Computed values

Experiment gives LaNiC2 (Amm2) a = 3.957, b = 4.561, c = 6.199 Å (orthorhombic CeNiC2 type, 300 K, neutron powder diffraction, on the paper's own axes). LaNiC2 (Amm2) was studied in PBE+D3, where its lattice constant a equals 3.950 Å, its b-axis length equals 4.540 Å and its c-axis lattice parameter equals 6.084 Å.

FeOCl (iron oxychloride) (#59) was studied in vdW-DF2, where its elastic stiffness c33 equals 32.3 GPa, its elastic stiffness c44 equals 10.5 GPa and its elastic stiffness c66 equals 43.0 GPa.

When MgS (Fm-3m) is measured, the highest zone-centre phonon is 240 cm⁻¹ (infrared spectroscopy). rock-salt MgS (Fm-3m) was studied in r²SCAN+D4 (remark: without LO-TO splitting), where its highest-frequency Γ mode without LO–TO splitting equals 244 1/cm.

Measurements on Eu2ZnGe2OS6 (P-421m) find a = 9.397, c = 6.159 Å (powder XRD). Eu₂ZnGe₂OS₆ (#113) was studied in HSEsol, where its lattice constant a equals 9.326 Å and its c-axis lattice parameter equals 6.097 Å.

Within HSEsol, MgCu2-type cerium dialuminide is found to have a total magnetic moment per atom of 0.43 μB/atom.

Measurements on MnCO3 (R-3c) find a = 4.775, c = 15.648 Å (single crystal, single-crystal X-ray diffraction). Within r²SCAN+rVV10, calcite-type manganese carbonate is found to have a lattice constant a of 4.762 Å and a c-axis lattice parameter of 15.438 Å.

B2 rhodium aluminide was studied in r²SCAN+rVV10, where its cohesive energy (Ec) equals 5.94 eV/atom.

Measurements on Ba2B6O9(OH)4 (P21) find a volume of 9.86 Å³/atom (296 K, diffraction). Within AM05, Ba2B6O9(OH)4 (P21) is found to have a mean atomic volume of 10.0 Å^3/atom.

CrF₃ (chromium(III) fluoride) (#167) was studied in AM05, where its mean atomic volume equals 12.3 Å^3/atom.

Within vdW-DF-cx, orthorhombic LaGaO3 (Pnma) is found to have an elastic stiffness c33 of 307 GPa, an elastic stiffness c44 of 94.6 GPa and an elastic stiffness c66 of 93.9 GPa.

Measurements on ZrSiS (P4/nmm) find a = 3.545, c = 8.058 Å (tetragonal PbFCl type, single crystal, 293 K, single-crystal X-ray diffraction). ZrSiS (zirconium silicon sulfide) (#129) was studied in r²SCAN-L, where its lattice constant a equals 3.553 Å and its c-axis lattice parameter equals 8.115 Å.

CoPS3 (C2/m) was studied in r²SCAN+D3 (remark: D3 may have made this false), where its longitudinal wave velocity vl equals 4.68 km/s, its transverse sound velocity equals 2.69 km/s and its Debye temperature θD equals 296 K.